Formula  Space group  System  Theory  Result  expt.
Hf3ZrPd4Ge4  Pm  +1% isotropic strain within the (001) plane  DFT-r2SCAN  unit-cell edge length a 6.731 Å; length of lattice vector b 3.979 Å; cell parameter along the c axis 7.647 Å; crystal density 10.89 g/cm³; average nearest-neighbor distance ⟨dNN⟩ 2.612 Å; minimum first-shell distance around Hf 2.772 Å  -
CsRbV2N4  F-43m  -2.4% isotropic strain within the (001) plane  DFT-HSE06  crystal density 4.546 g/cm³; average nearest-neighbor distance ⟨dNN⟩ 2.169 Å; minimum first-shell distance around Cs 3.354 Å; longest Cs–X distance (X = first-shell neighbor) 3.550 Å; strain perpendicular to the (001) plane 3.010 %  -
Al4Zr2C5  R-3m  +0.5% uniaxial strain along [1-100]  DFT-r2SCAN  average volume per atom 12 Å^3/atom  unstrained Al4Zr2C5 (R3m): volume = 11.86 Å³/atom (diffraction)
V3Co4Ge2Si2  Immm  -  DFT-HSE06  computed band-gap energy 0.0 eV  -